Computed values

* BiLi (space group P4/mmm, No. 123): PET-OMAD-S (machine-learned potential) volume 23 A^3/atom
* CrWN (space group P4/nmm, No. 129), +2% strain along the [110] axis, no transverse cell relaxation: PBE average nearest-neighbor distance 2.062 angstrom, d_min(Cr–first shell) 2.024 angstrom, maximum distance from Cr to its first-shell neighbors 2.024 angstrom
* cobalt monoaluminide (space group R-3m, No. 166): PBE magnetic moment per atom 0.3 μ_B/atom
* Cu₃Co₃Fe₂ (space group P-4m2, No. 115): SevenNet-0 (machine-learned potential) lowest optical-branch frequency at the BZ center (negative for an imaginary mode) 97.95 cm⁻¹
* AlGa₂GdO₆ (space group R3, No. 146): MACE-MPA-0 (machine-learned potential) (remark: without LO-TO splitting) maximum zone-center phonon frequency (no LO-TO splitting) 679 cm⁻¹
* Zn₂AgPt₂Gd (space group Imm2, No. 44): PET-OMat-S (machine-learned potential) formation energy per atom -0.7 eV atom⁻¹
* elemental iron (space group Fm-3m, No. 225): PBEsol (remark: doubtful) elastic stiffness constant C44 275.6 GPa, Poisson's ratio ν_H in the Hill approximation 0.243, polycrystalline longitudinal sound velocity 7.837 km/s, polycrystalline shear wave velocity 4.566 km/s, Debye temperature Θ_D from the average sound velocity 703.6 K; vs expt.: Fe (Im-3m): longitudinal speed of sound = 5.95 km/s (polycrystal, 295 K), transverse speed of sound = 3240 m/s (298 K, Armco iron); Fe (α (bcc), Im-3m): Debye temperature = 470 K (ferromagnetic); Fe (α, bcc, Im-3m): Poisson's ratio = 0.29
* Sc₃InN₄ (space group P-6m2, No. 187): PBEsol lowest optical-branch frequency at the BZ center (negative for an imaginary mode) 128.2 cm⁻¹
* NiCo₂Ti₂Si₄ (space group P3m1, No. 156), (11-20) biaxial strain, ε = +0.75%: MACE-MPA-0 (machine-learned potential) volume 14 A^3/atom
* Zn₄Cd₃O₇ (space group Imm2, No. 44): r2SCAN CBM effective mass 0.10 mₑ
* scandium orthoniobate (space group P-4m2, No. 115), with the lattice vectors of YNbO₄: PBE (remark: doubtful) CBM effective mass 0.64 mₑ
* SiPCl (space group P1, No. 1), +1.6% strain along the [001] axis, no transverse cell relaxation: GLLB-SC (remark: doubtful) CBM effective mass 0.98 mₑ
* CSi₁₃ (space group R3, No. 146): PBEsol elastic stiffness constant C13 49.01 GPa, elastic stiffness constant C33 216.6 GPa, elastic stiffness constant C44 61.76 GPa, Poisson's ratio ν_H in the Hill approximation 0.230, Vickers hardness (empirical model) 10.31 GPa, polycrystalline longitudinal sound velocity 8.907 km/s
* KLaSn2O6 (space group Fm-3m): MACE-MPA-0+D3(BJ) (machine-learned potential) volume 13 A^3/atom
* TiSiC₂ (space group P3m1, No. 156): SevenNet-l3i5 (machine-learned potential) (remark: without LO-TO splitting) maximum zone-center phonon frequency (no LO-TO splitting) 892 cm⁻¹
* ZnSn₂CdO₄ (space group Imm2, No. 44), at a pressure of 1.5 GPa: r2SCAN+D3(BJ) volume 16 A^3/atom
* Sn₂SeTe, freestanding sheet: PBEsol formation energy per atom -0.3 eV atom⁻¹
* AuInSn (space group Amm2), +2% uniaxial strain along [001], other dimensions held: LDA DOS within ~0.4 eV of E_F 0.401 states/eV per atom
* SnAl₃ (space group I4/mmm, No. 139): PBEsol volume 19 A^3/atom
* Al₂Co (space group P-3m1, No. 164): PBEsol B_0 124 GPa
* orthorhombic lanthanum orthochromite, AFM stacking of FM (001) layers: HSE06 magnetic moment per atom 0.0 μ_B/atom
* Pb₃ZnO₄ (space group P4mm, No. 99), +1% strain along the [100] axis, no transverse cell relaxation: PBE+D3(BJ) orientationally averaged effective hole mass (harmonic average) 2.250 mₑ, strain energy 0.335 meV/atom, σ (uniaxial, tension positive) 0.856 GPa
* Y6ScInN8 (space group P2/m), +0.5% biaxial strain in the (001) plane: PBE+rVV10L CBM effective mass 0.24 mₑ
* L10 PdPt, (001) biaxial strain, ε = +0.75%: PBE lowest optical-branch frequency at the BZ center (negative for an imaginary mode) 142.1 cm⁻¹
* La2ZnTi3O10 (space group I-4m2): PBE computed lowest direct bandgap 2.342 eV
* zinc orthosilicate phase II, +3.6% uniaxial strain parallel to [001]: PBEsol volume 11 A^3/atom; vs expt.: unstrained Zn2SiO4 (R-3): volume = 12.42 Å³/atom (diffraction)
* rock-salt magnesium monosulfide, under biaxial strain of +2% in the (001) plane, other dimensions fixed: LDA orientationally averaged effective hole mass (harmonic average) 0.478 mₑ, strain energy 8.128 meV/atom, mean in-plane stress σ_∥ (positive = tensile) 3.664 GPa
* Hf3Zr3Al6C10 (space group P3m1), at 2.5 GPa: PBEsol DOS within ~0.4 eV of E_F 0.090 states/eV per atom
* Mo₆W (space group Fmmm, No. 69), (001) biaxial strain, ε = +0.75%: EAM (force field) volume 16 A^3/atom
* B2 CoTi (space group Pm-3m, No. 221): PBE (remark: doubtful) spin polarization near the Fermi level 35.73 %
* In2GeSiO7 (space group Cm), -1% biaxial strain in the (001) plane: PBEsol orientationally averaged effective hole mass (harmonic average) 1.824 mₑ, strain energy 1.407 meV/atom, mean in-plane stress σ_∥ (positive = tensile) -1.669 GPa
* Al2Ga2P3As (space group Pm), +0.8% uniaxial strain along [100]: PET-OMAD-S (machine-learned potential) strain energy 0.594 meV/atom, σ (uniaxial, tension positive) 1.136 GPa